First-principles data

* CsTl2BiBr6 (P21): r²SCAN+rVV10 density 5.53 g/cm³, cohesive energy 2.83 eV/atom
* W₂Be₂C₃ (#187): r²SCAN density 11.46 g/cm³, energy above competing phases 16 meV/atom, cohesive energy 6.83 eV/atom, states at Fermi level 0.06 per eV per atom
* Tl₂Cu₂SnS₄ (#72): r²SCAN+rVV10 shear modulus 15 GPa, Young's modulus 40 GPa
* Pb₄HgS₅ (#5): r²SCAN+rVV10 volume 25.9 Å³ per atom
* Cu₃(AsO₄)₂ (#2): r²SCAN volume 11.9 Å³ per atom [experiment: Cu3(AsO4)2 (P21/c): volume 11.85 Å³/atom (diffraction)]
* HoIBr2 (C2/m): r²SCAN+rVV10 energy of formation -1.95 eV per atom
* CuCr2O4(SO4)2 (P21/c): r²SCAN (remark: the magnetic order is undecided) largest atomic moment 2.08 μB, magnetisation 0.06 T, lead of parallel spins over the best other order -52 meV per magnetic atom
* ReNi (#187): GGA-PBE volume 13.1 Å³ per atom
* Cs₂PbMnF₆ (#194): r²SCAN+U net moment 0.00 μB per atom
* Ti₂MnCo₂Sb₃ (#144): r²SCAN volume 18.4 Å³ per atom
* PdBr₂Cl (#71): r²SCAN+rVV10 volume 24.0 Å³ per atom
* NaAgMnTe₂ (#43): r²SCAN energy of formation -0.58 eV per atom
* Li₂Ca₂MgO₄ (#166): r²SCAN density 3.10 g/cm³, cohesive energy 4.95 eV/atom
* Ni₂CoGa Heusler alloy: r²SCAN volume 11.5 Å³ per atom
* LuMgIrPd (#216): GGA-PBE volume 17.8 Å³ per atom
* Cu5O2(SeO3)2Cl2 (P-1): r²SCAN volume 14.3 Å³ per atom [experiment: Cu5O2(SeO3)2Cl2 (P21/c): volume 14.04 Å³/atom (diffraction)]
* Na₄Co₃O₈ (#213): r²SCAN+U energy of formation -1.33 eV per atom
* NiMnF₆ (#163): r²SCAN+U largest atomic moment 2.55 μB, lead of parallel spins over the best other order 3.6 meV per magnetic atom
* NaLi₃Cu₂N₂ (#6): a learned potential, which relaxed it where DFT didn't volume, as a learned potential alone relaxes it 12.48 Å³ per atom, formation energy, as a learned potential alone relaxes it -0.193 eV per atom, energy above rivals, as a learned potential alone relaxes it 56 meV per atom
* Sr5Sb3Cl (P63/mcm): GGA-PBE density 4.63 g/cm³, energy above competing phases -67 meV/atom, cohesive energy 3.30 eV/atom
* CsAsS₂ (#9): HSE calculated band gap 3.40 eV
* YThW2N6 (Imm2): r²SCAN shear modulus 124.4 GPa
* NbTeBr₃ (#2): r²SCAN+rVV10 net moment 0.00 μB per atom
* SmPt₂Al₃ (#191): GGA-PBE (remark: 4f moments left out) net moment 0.00 μB per atom
* HfBrCl₂ (#38): HSE06 with spin-orbit coupling calculated band gap 0.69 eV
* Ti6HgTlN2 (Fm-3m): r²SCAN density 8.19 g/cm³, energy above competing phases 12 meV/atom, cohesive energy 4.94 eV/atom, states at Fermi level 0.44 per eV per atom
* Ba₂Cu₂MnO₂Se₂ (#139): r²SCAN net moment 0.00 μB per atom
* LiCd₂Te₂F₁₃ (#1): r²SCAN electronic permittivity by r2SCAN 2.43
* GeAsH₄Cl₃ (#1): r²SCAN+D4 density 2.64 g/cm³
* AgCr₂S₄ (#160): r²SCAN (remark: the magnetic order is undecided) largest atomic moment 2.65 μB, magnetisation 0.46 T, size of the spin polarisation at Fermi level 94 %, lead of parallel spins over the best other order 2 meV per magnetic atom
* Fe₆GaAs (#123): GGA-PBE net moment 1.44 μB per atom
* SbNS2F6 (C2/m): diffusion Monte Carlo on cohesion (with LDA's fixed nodes) cohesive energy by diffusion Monte Carlo 3.47 eV per atom